| compound | symmetry | case | experiment | theory | calculated smallest direct gap [eV] |
|---|---|---|---|---|---|
| Si2GeO6 | C222 | (001) biaxial strain, ε = -0.8% | - | HSE06@PBE | 6.448 |
| MgSnSi2O7 | C2 | on the lattice of CdSnSi2O7 | - | PBE0 | 5.389 |
| ordered Ga0.5Al0.5N | P3m1 | uniaxial strain ∥ [0001]: +2% | - | HSE06@PBE | 3.864 |
| Ta2O5 | I4/mmm | at 7.5 GPa | Ta2O5 (Amm2) at ambient pressure: band gap = 4.0 eV (powder, diffuse reflectance) | HSE06@PBE | 3.610 |
| ZnSiO3 | Imm2 | initial space group Imm2 | - | r2SCAN+rVV10 | 3.220 |
| ordered YIn0.5Ga0.5O3 | P-3m1 | - | - | GW (G0W0@PBE) | 2.316 |
| CuSbCl4 | P2/m | - | - | PBE | 1.098 |
| KI | Fm-3m | - | band gap = 6.1 eV | HSE06@PBE | 4.910 |